First-principles data

When MgGa2GeN4 [I-42m, #121] (-0.5% uniaxial deformation along [001]) is calculated with r2SCAN meta-GGA, the mean atomic volume is 12 A^3/atom.

When K2CaCdSb2 [P-4m2, #115] (+2.4% uniaxial deformation along [100]) is calculated with r2SCAN+rVV10+SOC, the mean atomic volume is 34 A^3/atom.

When Ti2MoSi [P42/mmc, #131] is calculated with DFT (PBEsol), the mean atomic volume is 15 A^3/atom.

When CuAu-ordered AlGaN2 [P-4m2] (1 + 1 superlattice) is calculated with r2SCAN meta-GGA, the mean atomic volume is 11 A^3/atom.

When Ta2MoN3 [R32, #155] (+2% uniaxial deformation along [0001]) is calculated with HISS, the mean atomic volume is 10 A^3/atom.

We ran PBEsol+SOC on Li4HfS4 [I-42m, #121] and found that its mean atomic volume is 21 A^3/atom.

When zinc-blende GaN ((110) biaxial strain, ε = -3%) is calculated with PET-MAD-S 1.6 (machine-learned potential), the mean atomic volume is 11 A^3/atom. Experiment gives unstrained GaN (P63mc) a volume of 11.52 Å³/atom (diffraction).

We ran r2SCAN meta-GGA on YZr3 [P63/mmc, #194] and found that its mean atomic volume is 25 A^3/atom.

We ran rSCAN on MgCd2STe2 [I-4m2, #119] and found that its mean atomic volume is 31 A^3/atom.

We ran r2SCAN+SOC on MgLaCd2 [Fm-3m, #225] and found that its mean atomic volume is 26 A^3/atom.

When Zr2TaC2 [C2/c] is calculated with HSE06 hybrid DFT, the mean atomic volume is 15 A^3/atom.

We ran rev-vdW-DF2 on Sc3SiTe2 [Immm, #71] and found that its mean atomic volume is 24 A^3/atom.

When TiCuAg [P63/mmc, #194] is calculated with PET-OMAD-S (machine-learned potential), the mean atomic volume is 15 A^3/atom.

We ran BEEF-vdW on TiSnTaSe6 [P3m1, #156] ((10-10) biaxial strain, ε = +1%) and found that its mean atomic volume is 26 A^3/atom.

When In3AlP3As [R3m] is calculated with r2SCAN+D3(BJ)-ATM, the mean atomic volume is 25 A^3/atom.

When TaNb2Au3 [P4/mmm, #123] is calculated with MACE-MPA-0 (machine-learned potential), the mean atomic volume is 18 A^3/atom.